We ran HSE06 on rhombohedral CaCd$_2$Zn$_2$S$_5$ in R3m and found that its computed smallest direct gap is 2.425 eV.
When Rb2LiAgThO4 in Cm is calculated with r2SCAN+D4, the computed smallest direct gap is 3.321 eV.
We ran SG4 on triclinic KSnAlF$_6$ in P1 and found that its computed smallest direct gap is 4.862 eV.
We ran HSE06 on rhombohedral InAl$_3$BP$_5$ in R3m (at the lattice parameters of InAl$_3$BAs$_5$) and found that its computed smallest direct gap is 0.889 eV.
We ran evGW0@PBEsol on tetragonal Na$_2$HgSe$_2$ in I4/mmm (-1.6% biaxial strain parallel to (001)) and found that its computed smallest direct gap is 3.006 eV.
When rhombohedral FrKF$_2$ in R-3m (-2.4% biaxial strain parallel to (0001)) is calculated with HSE06, the computed smallest direct gap is 7.138 eV.
We ran HSE12 on rhombohedral Sn$_4$HgSeTe$_4$ in R3m (remark: doubtful) and found that its computed smallest direct gap is 0.865 eV.
When orthorhombic Ga$_5$PAs$_3$Sb in Imm2 is calculated with AK13, the computed smallest direct gap is 1.151 eV.
When Li3MoO3F3 in R3 (+2% biaxial strain in the (0001) plane, other dimensions held) is calculated with DD-PBE0, the computed smallest direct gap is 7.478 eV.
When CoIr3Sb4Se4 in R3 is calculated with PBEsol, the computed smallest direct gap is 1.086 eV.
We ran rSCAN on rhombohedral SrPdH$_6$ in R-3m (at the lattice parameters of SrNiH$_6$) and found that its computed smallest direct gap is 2.623 eV.
When trigonal Cd$_3$HgZn$_2$Se$_6$ in P3m1 is calculated with PBEsol, the computed smallest direct gap is 0.180 eV.
We ran DD-r2SCANH+SOC on orthorhombic GaAl$_2$As$_3$ in C222$_1$ (at the lattice parameters of GaAl$_2$P$_3$) and found that its computed smallest direct gap is 2.021 eV.
We ran HSEsol on Sn3S5Se in Cm and found that its computed smallest direct gap is 1.913 eV.
When TeO3 in R-3c (+2.4% biaxial strain in the (0001) plane, other dimensions held) is calculated with MN12-SX, the computed smallest direct gap is 2.904 eV.
We ran HSE03 on orthorhombic In$_4$PAsSb$_2$ in Pmm2 (+0.5% biaxial strain parallel to (001)) and found that its computed smallest direct gap is 0.178 eV.
We ran MS-PBEl on orthorhombic CsCuS in Cmcm and found that its computed smallest direct gap is 1.938 eV.
We ran r2SCAN on monoclinic MgV$_2$S$_6$ in C2/m (biaxially strained by +3% in the (001) plane, cell otherwise fixed) and found that its computed smallest direct gap is 0.893 eV.
We ran B3LYP on orthorhombic BaO$_2$ in Cmcm (uniaxial strain ∥ [010]: -2.4%) and found that its computed smallest direct gap is 4.696 eV.
We ran WC on trigonal Pb$_3$STe$_2$ in P-3m1 and found that its computed smallest direct gap is 0.492 eV.
We ran PBEsol on SnHgZn3S3Te2 in Cm and found that its computed smallest direct gap is 0.967 eV.
We ran PBEsol+D3(BJ) on InGa2Te2Se in Cm (-1.5% biaxial strain in the (001) plane) and found that its computed smallest direct gap is 1.164 eV.
When tetragonal BeMg$_3$Se$_4$ in I-42m is calculated with vdW-DF3-opt2, the computed smallest direct gap is 2.662 eV.
We ran LAK on orthorhombic Sn$_2$CN$_4$ in Aea2 (uniaxial strain ∥ [001]: +1.2%) and found that its computed smallest direct gap is 2.348 eV.
We ran r2SCANh on orthorhombic Sc$_3$GaN$_4$ in Pmmn (at the lattice parameters of Sc$_3$InN$_4$) and found that its computed smallest direct gap is 1.538 eV.
When zinc-blende AlAs in F-43m (+1% biaxial strain in the (111) plane) is calculated with HSE06, the computed smallest direct gap is 2.668 eV. As measured, unstrained AlAs (zincblende, F-43m) has a smallest direct gap of 2.95 eV (300 K).
We ran HSE06 on In2SSe2 in Imm2 and found that its computed smallest direct gap is 1.861 eV.
We ran HSE06 on trigonal AlInBP₃ in #156 (using the InAlBAs₃ cell parameters) and found that its computed smallest direct gap is 0.691 eV.
We ran HSE06 on cubic Sr$_6$SnS$_8$ in Fm-3m (at the lattice parameters of Ca$_6$SnS$_8$) and found that its computed smallest direct gap is 1.984 eV.
We ran HSE06 on monoclinic Ga$_3$AlN$_4$ in Cm and found that its computed smallest direct gap is 1.661 eV. In the lab, Ga3AlN4 (alloy, P63mc) shows a band gap of 3.95 eV (film, 106 nm, 300 K, spectroscopic ellipsometry).
We ran DD-RSH-CAM on scheelite-type CaMoO4 in I41/a and found that its computed smallest direct gap is 6.468 eV. Experiment gives CaMoO4 (I41/a) a band gap of 3.87 eV (powder, optical band gap).
We ran HSE06+D3 on orthorhombic SiH$_3$I in Pmn2$_1$ (pressurized to 4.5 GPa) and found that its computed smallest direct gap is 3.351 eV.